DFT results

crystal & symmetry & case & theory & remark & result & experiment \\
\hline
YAl$_5$N$_6$ & P-3m1, #164 & at 8 GPa & DFT-r2SCAN & - & change in volume -3.029 % & - \\
Ru$_2$AsS & Pmm2, #25 & at 15 GPa & DFT-PBE & - & calculated band gap 0.00 eV & - \\
rocksalt ScN & Fm-3m, #225 & +2.4% biaxial strain in the (001) plane & r2SCANh & - & calculated band gap 0.89 eV & unstrained ScN (Fm-3m): band gap = 0.9 eV \\
cubic LaAlO$_3$ & Pm-3m, #221 & -2% biaxial strain in the (001) plane & revPBE+D3(BJ) & - & calculated smallest direct gap 3.279 eV & unstrained LaAlO3 (perovskite, R-3c): band gap = 5.6 eV \\
ZrCrN$_2$ & P4/mmm, #123 & +1.5% biaxial strain in the (001) plane & DFT (LDA) & - & density of states within about 0.2 eV of the Fermi level 0.360 states/eV per atom; mean Fermi velocity 5.669 10⁵ m/s; spin polarisation near the Fermi level 25.41 %; largest spin moment on one atom 2.897 μB; energy relative to the unstrained cell 8.890 meV/atom; mean in-plane stress, positive in tension 8.720 GPa & - \\
TaVS$_5$ & I4mm, #107 & - & DFT-PBE & - & density of states within about 0.2 eV of the Fermi level 0.579 states/eV per atom & - \\
SrGaSiH & P3m1, #156 & - & DFT-r2SCAN & without LO-TO splitting & highest zone-center phonon 1164 cm-1 & - \\
ordered Zr$_{0.25}$Ti$_{0.75}$O$_2$ & C222, #21 & - & rigid-ion Morse (force field) & - & volume 12.1 Å³/atom & - \\
ordered Hg$_{0.5}$Zn$_{0.5}$S$_{0.5}$Se$_{0.5}$ & R3m, #160 & +1.5% biaxial strain in the (0001) plane & HSE06@PBE & - & calculated band gap 1.17 eV & - \\
AgBr & Fm-3m & - & PET-OMat-S (machine-learned potential) & without LO-TO splitting & highest zone-center phonon 70 cm-1 & highest zone-centre phonon = 85 cm⁻¹ (25 K, far-infrared reflection) \\
MnS & P63/mmc & at 20 GPa & DFT-HSE06 & - & largest spin moment on one atom 3.631 μB & MnS (α, Fm-3m) at ambient pressure: ordered moment = 5 μB (for Mn, 4.2 K) \\
NiBi2Te4 & - & sheet & DFT-PBEsol & - & mean distance to the nearest neighbour 2.862 Å; height between the outermost atoms 10.83 Å; lattice constant a 4.082 Å; mean distance from the Ni site to its 6 nearest neighbours 2.676 Å & - \\